Simulation summary

When Rb2S (Fm-3m) is measured, the formation enthalpy is -361 kJ/mol (298 K). At the MACE-MPA-0 (a learned potential that was trained on PBE), at its own relaxed structure and not DFT's level, antifluorite Rb2S (space group Fm-3m) shows a formation energy of -1.01 eV/atom. According to r2SCAN, defect chalcopyrite HgGa2S4 (space group I-4) has a formation energy of -0.67 eV/atom. In experiments on BiSCl (Pnma), the formation enthalpy is -207.5 kJ/mol, or -0.7169 eV/atom (powder, 298 K, decomposition pressure measurements). According to revPBE+D3, demicheleite-(Cl) (BiSCl) has a formation energy of -0.79 eV/atom. At the r2SCAN level, half-Heusler LuPtBi shows a formation energy of -1.09 eV/atom. According to r2SCAN0, Tl2BiP2S7 (space group C2/c) has a formation energy of -0.49 eV/atom. As measured, GdIr2 (Fd-3m) has a formation enthalpy of -210 kJ/mol (powder, direct synthesis calorimetry). According to BEEF-vdW, with its ensemble's spread, cubic Laves phase GdIr2 has a formation energy of -0.78 eV/atom. At the vdW-DF-cx level, Hf3Ge2 (space group P4/mbm) shows a formation energy of -0.76 eV/atom. According to r2SCAN+D4, half-Heusler LiCdP (space group F-43m) has a formation energy of -0.56 eV/atom. As measured, Sb2O5 (C2/c) has a formation enthalpy of -971.9 kJ/mol (298 K, Barin thermochemical tables). At the RPA level, Sb2O5 (space group C2/c) (r²SCAN-relaxed geometry) shows a formation energy of -1.42 eV/atom. When CdSO4 (Pmn21) is measured, the formation enthalpy is -1.612 eV/atom (single crystal, 298 K). At the RPA level, α-CdSO4 (r²SCAN-relaxed geometry) shows a formation energy of -1.51 eV/atom. According to optB86b-vdW, Ga2SnGeS6 (space group Fdd2) has a formation energy of -0.53 eV/atom. As measured, LuIr (Pm-3m) has a formation enthalpy of -171 kJ/mol, or -0.886 eV/atom (298 K, high temperature calorimetry). According to rev-vdW-DF2, B2 LuIr (space group Pm-3m) has a formation energy of -0.92 eV/atom. At the r2SCAN+D3 level, IrSi3 (space group P63mc) shows a formation energy of 0.07 eV/atom. According to revPBE, MnPt (space group P4/mmm) has a formation energy of -0.54 eV/atom. At the AM05 level, FeGe2 (space group I4/mcm) shows a formation energy of -0.16 eV/atom. At the LDA level, AgPd(IO3)3 (space group P-1) shows a formation energy of -0.53 eV/atom. According to optB86b-vdW, haydeeite (Cu3Mg(OH)6Cl2) has a formation energy of -1.12 eV/atom. In experiments on CdGeAs2 (I-42d), the formation enthalpy is -64.8 kJ/mol, or -0.168 eV/atom. At the optB88-vdW level, chalcopyrite CdGeAs2 shows a formation energy of -0.08 eV/atom. According to rVV10, RbSc(SeO3)2 (space group P63mc) has a formation energy of -1.86 eV/atom. At the vdW-DF-cx level, Ba3Gd2P4S16 (space group Pbcn) shows a formation energy of -1.26 eV/atom. At the optB86b-vdW level, inverse spinel CoGa2O4 (space group Imma) shows a formation energy of -1.63 eV/atom. At the r2SCAN+D4 level, P2Se5 (space group P21/c) shows a formation energy of -0.03 eV/atom. Experiment gives InP (F-43m) a formation enthalpy of -88.7 kJ/mol (298 K). According to r2SCAN+rVV10, InP has a formation energy of -0.35 eV/atom. According to LDA, yellow-phase CsSnI3 (space group Pnma) has a formation energy of -0.95 eV/atom.